{"compound": "calcium cadmium mercury sulfide CaCdHg6S8", "space_group": "#111", "system": "at 8 GPa", "method": "GLLB-SC", "calculated band gap [eV]": 1.21}
{"compound": "chalcopyrite CdGeAs2", "system": "-0.75% biaxial strain in the (001) plane", "method": "PBEsol", "remark": "without LO-TO splitting", "highest Γ-point phonon frequency [cm-1]": 263, "expt.": "unstrained CdGeAs2 (I-42d): highest zone-centre phonon = 273.7 cm⁻¹ (room-temperature micro-Raman)"}
{"compound": "lead zirconium titanium oxide Pb2ZrTiO6", "space_group": "#123", "system": "at 7.5 GPa", "method": "HSE06", "calculated band gap [eV]": 2.82}
{"compound": "rock-salt PbSe", "space_group": "Fm-3m", "system": "-0.5% biaxial strain in the (111) plane", "method": "LAK", "E_strain [meV/atom]": 0.421, "mean in-plane normal stress in the tension-positive convention [GPa]": -0.382}
{"compound": "ScSbSe2Te", "space_group": "#160", "method": "PET-OMat-S+D3(BJ) (machine-learned potential)", "second-order elastic constant C44 [GPa]": 33.12}
{"compound": "tantalum hafnium nitride Ta2HfN3", "space_group": "#174", "method": "MACE-MPA-0 (machine-learned potential)", "remark": "without LO-TO splitting", "highest Γ-point phonon frequency [cm-1]": 510}
{"compound": "hafnium zirconium nitride Hf3ZrN2", "space_group": "#9", "method": "PBE", "ΔHf [eV per atom]": -1.21}
{"compound": "Fe2Pd4GeSi", "space_group": "#123", "method": "PBEsol", "remark": "not the ground state; doubtful: it includes the strain energy of another functional's geometry", "ΔHf [eV per atom]": -0.25}
{"compound": "InAuB2C2", "space_group": "P-3m1", "method": "r²SCAN+rVV10", "remark": "doubtful: it relaxed to a cell whose proportions differ from the given one's by over 8%", "ΔHf [eV per atom]": 0.42}
{"compound": "Cd2GeZnO4", "space_group": "Amm2", "system": "at 6 GPa", "method": "LDA", "calculated band gap [eV]": 0.58}
{"compound": "copper bismuth oxide CuBiO2", "space_group": "#71", "system": "-1.5% biaxial strain in the (010) plane", "method": "PET-MAD-S 1.6 (machine-learned potential)", "E_strain [meV/atom]": 4.289, "mean in-plane normal stress in the tension-positive convention [GPa]": -2.926}
{"compound": "GeC", "space_group": "#156", "method": "PBEsol", "lowest optical phonon frequency at Γ (imaginary shown as negative) [cm-1]": 101.8}